First-principles data

LiBaBr3 in Ama2 by r2SCAN meta-GGA -> volume 30.0 Å³/atom
elpasolite Cs2NaYBr6 in Fm-3m by r2SCAN+rVV10 -> volume 35.2 Å³/atom [expt.: volume = 36.12 Å³/atom (diffraction)]
CaCu2TeBr2 in P-3m1 by HSEsol -> volume 26.7 Å³/atom
Zr4NiAg in I422 by r2SCAN meta-GGA -> volume 19.8 Å³/atom
Eu2NBr in P63/mmc by r2SCAN meta-GGA -> volume 22.3 Å³/atom
LuPd2Si in Pnma by DFT (PBE) -> volume 17.2 Å³/atom
K6Mg5(CO3)8 in R-3 by r2SCAN+rVV10 -> volume 11.2 Å³/atom
CsCl-type HfRh by r2SCAN meta-GGA -> volume 17.2 Å³/atom [expt.: volume = 16.80 Å³/atom (diffraction)]
La2MoO6 in C2/m by r2SCAN meta-GGA -> volume 14.4 Å³/atom [expt.: La2MoO6 (I-42m): volume = 14.85 Å³/atom (diffraction)]
LaLuSeS2 in Cmc21 by r2SCAN+rVV10 -> volume 24.3 Å³/atom
rock-salt YP in Fm-3m by DFT (PBE) -> volume 22.8 Å³/atom [expt.: volume = 22.57 Å³/atom (diffraction)]
LiBeAlN2 in P21/c by r2SCAN meta-GGA -> volume 9.1 Å³/atom
rock-salt SnSe in Fm-3m by DFT (PBE) -> volume 27.8 Å³/atom [expt.: volume = 27.27 Å³/atom (diffraction)]
BiS9 in P321, ISPIN = 1 by r2SCAN meta-GGA -> volume 29.2 Å³/atom
BaFeSi in P63/mmc by r2SCAN meta-GGA -> volume 26.4 Å³/atom
Cs2LiPO4 in Cmc21 by HSE06 hybrid DFT -> volume 18.1 Å³/atom
Na2Ni3RuO8 in P-1 by r2SCAN+U -> volume 11.7 Å³/atom
Li2PtSb in P4/nmm by r2SCAN meta-GGA -> volume 16.4 Å³/atom
Mn3Co6Sn2Te in Immm by r2SCAN meta-GGA -> volume 13.3 Å³/atom
CsZn4AsP2 in P4/mmm by r2SCAN meta-GGA -> volume 22.0 Å³/atom
Cu2TaS4 in I-42m by r2SCAN+rVV10 -> volume 21.3 Å³/atom
CuCrF6 in P2/c by PBE+U -> volume 12.1 Å³/atom
MnCl3 in R3 by r2SCAN+rVV10 -> volume 22.8 Å³/atom
LiSc2NbO6 in Pmn21 by r2SCAN meta-GGA -> volume 11.6 Å³/atom